Computed values

With hybrid DFT (HSE06), we obtain for MgPt2Al (P4/mmm) (remark: doubtful) an average Fermi velocity of 12.25 10⁵ m/s.

With DFT (r2SCAN), we obtain for tetragonal LiRuZn2 (P4/mmm) (remark: doubtful) an average Fermi velocity of 5.300 10⁵ m/s.

With DFT-LDA, we obtain for tetragonal AuInPd2 (P4mm) (remark: doubtful) an average Fermi velocity of 7.168 10⁵ m/s.

Calculations on BaAgCuZn (R3m) with DFT (PBEsol) (remark: doubtful) yield an average Fermi velocity of 5.445 10⁵ m/s.

With AM05, we obtain for tetragonal AlNi2Ta (P4/mmm) (remark: doubtful) an average Fermi velocity of 4.366 10⁵ m/s.

With rSCAN, we obtain for cubic MoNbW2 (F-43m) an average Fermi velocity of 7.689 10⁵ m/s.

With AM05, we obtain for trigonal CuPdSb2 (P-3m1) (remark: doubtful) an average Fermi velocity of 7.130 10⁵ m/s.

Calculations on CaLa (P4/nmm) with hybrid DFT (HSE06) (remark: doubtful) yield an average Fermi velocity of 2.209 10⁵ m/s.

With DFT (PBEsol), we obtain for tetragonal Pd2PtSn (P4/mmm) ((001) in-plane biaxial strain of -3%) an average Fermi velocity of 2.575 10⁵ m/s, an energy relative to the unstrained structure of 25.91 meV atom⁻¹ and an average in-plane stress (tensile positive) of -9.166 GPa.

With rev-vdW-DF2, we obtain for orthorhombic AuInNiPd (Pmmm) ((001) in-plane biaxial strain of -2%) (remark: doubtful) an average Fermi velocity of 4.200 10⁵ m/s.

Calculations on body-centered cubic vanadium (uniaxial [111] strain of +1.5%) with AM05 yield an average Fermi velocity of 4.030 10⁵ m/s, a directionally averaged bare plasma frequency of 8.395 eV, an in-plane Drude plasma frequency of 8.361 eV, an ωp ∥ c of 8.460 eV, a directionally averaged resistivity–mean free path product of 3.363 10⁻¹⁶ Ω m² and a resistivity–mean free path product in the basal plane of 3.408 10⁻¹⁶ Ω m². In experiments on unstrained V (Im-3m), the plasma energy is 5.29 eV (from infrared Drude fit, optical), the plasma energy is 5.16 eV (Drude fit by eye to infrared optical constants) and the plasma energy is 4.9 eV (295 K, Drude fit).

With SCAN+rVV10, we obtain for tetragonal AlInLaSr (P4mm) (remark: doubtful) an average Fermi velocity of 4.891 10⁵ m/s.

Calculations on tetragonal CaSbSn2 (P4/mmm) with r2SCAN+D3(BJ) (remark: doubtful) yield an average Fermi velocity of 7.494 10⁵ m/s.

Calculations on ScRhCu2 (P4/mmm) with TPSS (remark: doubtful) yield an average Fermi velocity of 4.711 10⁵ m/s.

Calculations on hcp indium with DFT (PBEsol) (remark: doubtful) yield an average Fermi velocity of 13.35 10⁵ m/s.

With optB86b-vdW, we obtain for NiAs-type chromium monotelluride (P63/mmc) (remark: doubtful) an average Fermi velocity of 3.582 10⁵ m/s.

With SCAN, we obtain for cubic CoMo (Pm-3m) (remark: not the ground state; doubtful) an average Fermi velocity of 5.039 10⁵ m/s.

Calculations on tetragonal CaLi2Pt (P4/mmm) with BLYP (remark: doubtful) yield an average Fermi velocity of 5.023 10⁵ m/s.

With DFT (r2SCAN), we obtain for tetragonal AlCdPt2 (P4/mmm) (remark: doubtful) an average Fermi velocity of 7.388 10⁵ m/s.

Calculations on tetragonal InNb3 (P4/mmm) with hybrid DFT (HSE06) (remark: doubtful) yield an average Fermi velocity of 3.688 10⁵ m/s.

Calculations on RuAu3 (Pm-3m) with DFT-LDA yield an average Fermi velocity of 2.453 10⁵ m/s.

With MS1, we obtain for Ba2LiCu (P4/mmm) (remark: doubtful) an average Fermi velocity of 3.457 10⁵ m/s.

With vdW-DF-C09, we obtain for tetragonal BiPb2Sr (P4/mmm) an average Fermi velocity of 6.303 10⁵ m/s.

With DFT (r2SCAN), we obtain for rhombohedral AuBCa2 (R3m) (at the lattice parameters of Ca2IrB) (remark: doubtful) an average Fermi velocity of 4.210 10⁵ m/s.